Crystal	Symmetry	System	experimental value	Functional	Remark	Result
YCuGa	P63/mmc	-	-	r²SCAN	-	bulk modulus 88 GPa
orthorhombic cobalt hydride Co$_8$H	No. 65	-	-	r²SCAN	-	average volume per atom 9.9 Å³/atom
monoclinic PdSe$_2$Cl$_6$	No. 15	-	-	r2SCAN+rVV10	-	formation energy per atom -0.54 eV atom⁻¹
monoclinic boron phosphate (BPO$_4$)	No. 7	-	BPO4 (P3121): volume = 9.48 Å³/atom (diffraction)	PBE	-	average volume per atom 10.9 Å³/atom
trigonal aluminum vanadium fluoride AlV$_2$F$_9$	No. 164	-	-	r2SCAN+U	-	average volume per atom 13.5 Å³/atom
monoclinic terbium manganese molybdenum oxide TbMnMoO$_6$	No. 12	-	-	r2SCAN+U	4f moments left out	net magnetic moment μ 0.00 μB per atom
rhombohedral lithium osmate (LiOsO$_3$)	No. 148	-	-	r²SCAN	-	net magnetic moment μ 0.00 μB per atom
half-Heusler SnPtTi	-	-	-	r²SCAN	-	G 63 GPa; Young modulus 166 GPa
hexagonal AuBaTeF	No. 187	-	-	r2SCAN+rVV10	-	calculated density 7.69 g/cc; energy above the convex hull of competing phases 103 meV atom⁻¹; atomisation energy per atom 4.40 eV atom⁻¹; D(E$_F$) 0.01 per eV per atom
orthorhombic cesium potassium strontium chloride CsKSr$_2$Cl$_6$	No. 59	-	-	r2SCAN+rVV10	-	net magnetic moment μ 0.00 μB per atom
triclinic silver copper fluoride AgCuF$_5$	No. 2	-	-	r²SCAN	-	average volume per atom 13.2 Å³/atom
tetragonal manganese vanadium fluoride Mn$_2$VF$_6$	No. 136	-	-	r2SCAN+U	-	net magnetic moment μ 0.00 μB per atom
orthorhombic lithium copper manganese sulfide LiCuMnS$_2$	No. 43	transition: Néel	-	r2SCAN fit to orders, Monte Carlo	-	T_N from exchange constants fitted to spin-configuration energies 312 K
Hf5Ge3O16	P31	-	-	HSE06	-	average volume per atom 10.5 Å³/atom
hexagonal Y$_2$CuGeBi	No. 194	-	-	r²SCAN	-	average volume per atom 23.8 Å³/atom
Mo4Ni3Ga2	I4/mmm	-	-	PBE	-	calculated density 9.22 g/cc; energy above the convex hull of competing phases 151 meV atom⁻¹; atomisation energy per atom 5.03 eV atom⁻¹; D(E$_F$) 1.21 per eV per atom
MgCrF6	R-3	-	-	r2SCAN+U	-	calculated density 3.29 g/cc; energy above the convex hull of competing phases -42 meV atom⁻¹
rhombohedral sodium thallium fluoride Na$_4$TlF$_5$	No. 166	-	-	r2SCAN+rVV10	-	calculated density 4.83 g/cc; atomisation energy per atom 3.86 eV atom⁻¹
cubic intermetallic FeBe$_4$Zn	No. 216	-	-	r²SCAN	-	net magnetic moment μ 0.00 μB per atom
K2SiO3	Cmcm	-	K2SiO3 (P21/c): volume = 16.80 Å³/atom (diffraction)	r2SCAN+rVV10	-	average volume per atom 16.2 Å³/atom
tetragonal intermetallic Mn$_3$Fe$_4$Pd$_8$Al$_9$	No. 123	-	-	r²SCAN	-	formation energy per atom -0.58 eV atom⁻¹
tetragonal intermetallic YPb	No. 123	-	-	r²SCAN	the magnetic order is undecided	largest local moment 0.36 μB; μ_0M_s 0.00 T; magnitude of the spin polarisation of the Fermi-level density of states 0.0 %; energy advantage of parallel spin alignment over the best alternative arrangement -3 meV per magnetic atom
orthorhombic barium lanthanum copper telluride BaLaCuTe$_3$	No. 63	-	-	r2SCAN+rVV10	-	calculated density 6.05 g/cc; energy above the convex hull of competing phases -1 meV atom⁻¹; atomisation energy per atom 4.54 eV atom⁻¹
tetragonal intermetallic RhPd$_2$PtZn$_4$	No. 139	-	-	r²SCAN	-	net magnetic moment μ 0.00 μB per atom